First-principles data

crystal  space group  theory  remark  computed band gap [eV]  expt.
Nd$_2$ThN$_3$  No. 71  r2SCAN+rVV10  4f levels left out  0.00  -
SeO2  Pmc21  r2SCAN  -  3.82  -
alpha-NaFeO2-type KBiSe$_2$  -  HSE06  -  1.75  optical gap = 1.09 eV (at room temperature, by diffuse reflectance, on a powder)
AgAsOF$_4$  No. 82  r2SCAN+rVV10  -  2.18  -
BiAsTeS$_2$  No. 160  HSE06  -  0.99  -
Na$_4$SrBi$_2$  No. 166  HSE06  -  0.43  -
KBaSCl  No. 160  HSE06  -  3.33  -
ordered CuI$_{0.5}$Cl$_{0.5}$  No. 122  r2SCAN+rVV10  -  1.35  -
TiCu$_2$Si$_2$  No. 139  r2SCAN+rVV10  -  0.00  -
ordered Ta$_{0.5}$Nb$_{0.5}$S$_3$  No. 2  r2SCAN+rVV10  -  0.39  -
antifluorite sodium oxide  -  HSE06+D3  -  3.81  -
wurtzite magnesium selenide  No. 186  r2SCAN  -  3.35  MgSe (zinc blende, F-43m): band gap = 4.05 eV (300 K)
MnZn$_2$As$_2$  No. 164  HSE06  -  0.46  -
Mo2O6·H2O  R3  r2SCAN  -  3.05  -
KAsSe$_2$  No. 2  an optimally tuned hybrid with spin-orbit coupling  -  2.37  -
ZnBe$_4$S$_5$  No. 82  HSE06  -  4.18  -
LiIn$_3$Br$_6$  No. 14  HSE06  -  2.19  -
PdZr$_2$S$_4$  No. 8  HSE06  -  1.04  -
Sr$_3$CdTa$_2$O$_9$  No. 164  HSE06  -  5.05  -
matlockite-type calcium fluorochloride  -  r2SCAN  -  6.28  -
CuGaI$_4$  No. 50  vdW-DF-cx  -  1.16  -
LuY(BO$_3$)$_2$  No. 148  r2SCAN  -  5.83  -
lutetium carbodiimide (Lu$_2$(CN$_2$)$_3$)  No. 12  HSE06  -  4.77  -
Lu2RhIn8  P4/mmm  r2SCAN  -  0.00  -
AgGaSnSe$_4$  No. 82  GW (G0W0@r2SCAN)  -  1.98  AgGaSnSe4 (tetragonal): band gap = 1.7 eV
Rb$_2$Sr$_2$Zn$_2$Te$_7$  No. 12  r2SCAN+rVV10  -  1.06  -
Li$_2$SrNb$_2$O$_7$  No. 139  DD-r2SCANH with spin-orbit coupling  -  3.79  -
AgTe  No. 14  r2SCAN  -  0.38  AgTe (orthorhombic, Pnma): band gap = 0.73 eV
BaLa$_2$PdO$_5$  No. 127  HSE06  -  4.27  -
double perovskite Cs₂NaBiBr₆  -  DD-RSH-CAM with spin-orbit coupling  -  4.39  -
Be$_2$PtSe$_3$  No. 9  HSE06  -  0.00  -
ordered KI$_{1.5}$Br$_{0.5}$  No. 12  r2SCAN+rVV10  -  2.02  -